{"formula": "intermetallic Mg8Ga", "sg": "I4/mmm", "case": "(001) surface, 4.4 Å thick", "xc": "DFT-PBEsol", "density of electronic states g(E) within roughly 0.2 eV on either side of the Fermi level [states/eV per atom]": 0.726}
{"formula": "WMoGe2", "sg": "P-6m2", "xc": "TASK", "density of electronic states g(E) within roughly 0.2 eV on either side of the Fermi level [states/eV per atom]": 0.294, "average v_F [10⁵ m/s]": 4.663}
{"formula": "intermetallic ScZrIn", "case": "(100)-oriented slab, around 8 angstroms thick, outermost indium swapped out for thallium", "xc": "DFT-PBEsol", "vacuum work function [eV]": 3.18}
{"formula": "In3AlAs2Sb2", "sg": "Pmm2", "case": "neutral As vacancy (next to 2 Al and 2 In), 32-atom cell, from the pure elements", "xc": "PET-OMat-S (machine-learned potential)", "defect formation energy [eV]": 2.68}
{"formula": "antimony trisulfide", "sg": "P-1", "case": "Br at the S position (site 1 of 6), on 1 of 24 sublattice sites", "xc": "r2SCAN+D3(BJ)", "ΔE_sub [eV]": 0.50}
{"formula": "thallium telluride Tl5Te3", "sg": "I4/mcm", "case": "P at the Te position (10-fold site), on 1 of 12 sublattice sites", "xc": "DFT (LDA)", "ΔE_sub [eV]": 1.74}
{"formula": "SmSeO3Cl", "sg": "Pnma", "case": "(010) surface, 7.1 Å thick", "xc": "DFT-r2SCAN", "maximum spin magnetic moment on a single atom [μB]": 4.864}
{"formula": "intermetallic Ba3Au2In7", "sg": "R-3m", "case": "Ga at the Au position, 16.7% Ga doping", "xc": "DFT-r2SCAN", "density of electronic states g(E) within roughly 0.4 eV on either side of the Fermi level [states/eV per atom]": 0.433}
{"formula": "Nb2W2S7Te", "sg": "P3m1", "xc": "GFN1-xTB (tight binding)", "density of electronic states g(E) within roughly 0.4 eV on either side of the Fermi level [states/eV per atom]": 0.562}
{"formula": "LiCl", "case": "(110) film, about 12 Å thick, with Cu for the outermost Li", "xc": "DFT (LDA)", "IP [eV]": 6.71}
{"formula": "indium copper hafnium selenide InCuHfSe3", "sg": "Cmcm", "case": "neutral In-on-Cu antisite, 36-atom host supercell, chemical potentials taken from the elemental phases", "xc": "DFT-HSE06", "remark": "doubtful: it includes the strain energy of another functional's geometry", "defect formation energy [eV]": 2.55}
{"formula": "intermetallic TiCu3Zn4", "sg": "P4/mmm", "xc": "DFT-PBEsol", "a [angstrom]": 3.905, "length of lattice vector c [angstrom]": 6.833}
{"formula": "chalcopyrite silver gallium selenide", "xc": "MACE-MPA-0 (machine-learned potential)", "G_H [GPa]": 15.76, "Young's modulus (Voigt–Reuss–Hill average) [GPa]": 42.46, "elastic constant C11 [GPa]": 63.93, "elastic constant C12 [GPa]": 42.49, "elastic constant C13 [GPa]": 38.68, "elastic constant C33 [GPa]": 52.46, "expt.": "C11 = 80.1 GPa (inelastic neutron scattering), C12 = 51.6 GPa (inelastic neutron scattering), C13 = 52.6 GPa (inelastic neutron scattering), C33 = 70.7 GPa (inelastic neutron scattering)"}
{"formula": "calcium platinum hydride CaPtH4", "sg": "Immm", "case": "(001) surface, 10.2 Å thick", "xc": "r2SCAN+rVV10+SOC", "electron affinity χ [eV]": 4.47}
{"formula": "intermetallic BaSr2In3", "sg": "P4/mmm", "case": "(101) surface, 7.7 Å thick", "xc": "DFT-r2SCAN", "surface energy per unit area [J m-2]": 0.67}
{"formula": "ilmenite nickel titanate", "sg": "R-3", "case": "Cl at the O position, on 1 of 24 sublattice sites", "xc": "r2SCAN+rVV10", "remark": "not the ground state", "total spin moment m_s of the cell [μB]": 15, "maximum spin magnetic moment on a single atom [μB]": 1.649}